Computed values

| Formula | Symmetry | Case | Functional | Remark | Calculated band gap [eV] | experiment |
|---|---|---|---|---|---|---|
| Ca<sub>2</sub>Ag<sub>3</sub> | Immm | - | HSE06 | - | 0.00 | - |
| Ba<sub>2</sub>TaSnO<sub>6</sub> | P4/mmm | +1.5% uniaxial strain along [110] | HSE06 | - | 0.00 | - |
| V2S5 | P21/m | - | HSE06+D3(BJ) | - | 0.36 | - |
| Hf<sub>3</sub>ZrGe<sub>4</sub>Sb<sub>4</sub> | I4mm | at 1 GPa | HISS | - | 0.00 | - |
| ZrTiPt | P4/nmm | - | r2SCAN-L | - | 0.00 | - |
| ScAg<sub>2</sub>Sb | P4/mmm | - | OFR2 | - | 0.00 | - |
| Zn4S3Se | P3m1 | - | PBEsol | - | 1.56 | - |
| brookite TiO2 | Pbca | +6.75% shear strain between [100] and [001] | r2SCAN0 | - | 4.98 | unstrained TiO2 (brookite, Pbca): band gap = 3.0 eV |
| monoclinic yttria | - | +2.25% uniaxial strain along [100], other dimensions held | DD-RSH-CAM | - | 7.04 | unstrained Y2O3 (Ia-3): band gap = 5.6 eV (approximate value) |
| CsNaMoCl<sub>6</sub> | P312 | +2.4% biaxial strain in the (0001) plane | TASK | doubtful: the run may have ended in a false, metastable or unconverged electronic or spin state | 0.00 | - |
| Ba<sub>3</sub>Pd<sub>3</sub>Zn<sub>3</sub>CdSi<sub>2</sub> | Cm | - | HSE06 | - | 0.00 | - |
| Cd<sub>2</sub>SiGePSbAs<sub>2</sub> | P1 | - | GLLB-SC | - | 0.65 | - |
| Ta<sub>5</sub>Ni | P2/m | - | LDA | - | 0.00 | - |
| Nb<sub>2</sub>IrPd | P4/mmm | - | N12 | - | 0.00 | - |
| AlAs | P42/mnm | - | HSE06 | - | 2.07 | AlAs (cubic, F-43m): band gap = 2.16 eV (indirect) |
| GaAlB2N4 | Amm2 | +0.8% biaxial strain in the (001) plane | HSE06 | - | 4.42 | - |
| wurtzite ZnO | P63mc | +4.5% shear strain between [0001] and [1-100] | WC | - | 0.72 | unstrained ZnO (P63mc): band gap = 3.2 eV (300 K) |
| niobium disulphide | R3m | on the lattice of NbSe2 | HSE06+D3(BJ) | - | 0.00 | unstrained NbS2 (P63/mmc): band gap = 0 eV (a metal, no gap) |
| Ta<sub>2</sub>Cr<sub>3</sub>Mn | R-3m | - | HSEsol | - | 0.00 | - |
| Pb2SeTe | P-6m2 | - | HSE06 | - | 1.29 | PbSe0.5Te0.5 (alloy, Fm-3m): band gap = 0.3 eV (300 K, optical gap) |
| PdCd2 | I4/mcm | - | mBEEF | - | 0.00 | - |
| RbNaIn<sub>2</sub>Si<sub>2</sub> | P4mm | - | HSE12s | - | 0.00 | - |
| Y<sub>4</sub>RuCo | I422 | on the lattice of Sc4RuCo | r2SCAN | - | 0.00 | - |
| Ba2SnMnO6 | Fm-3m | - | PBEsol+DMFT | not the ground state | 1.61 | - |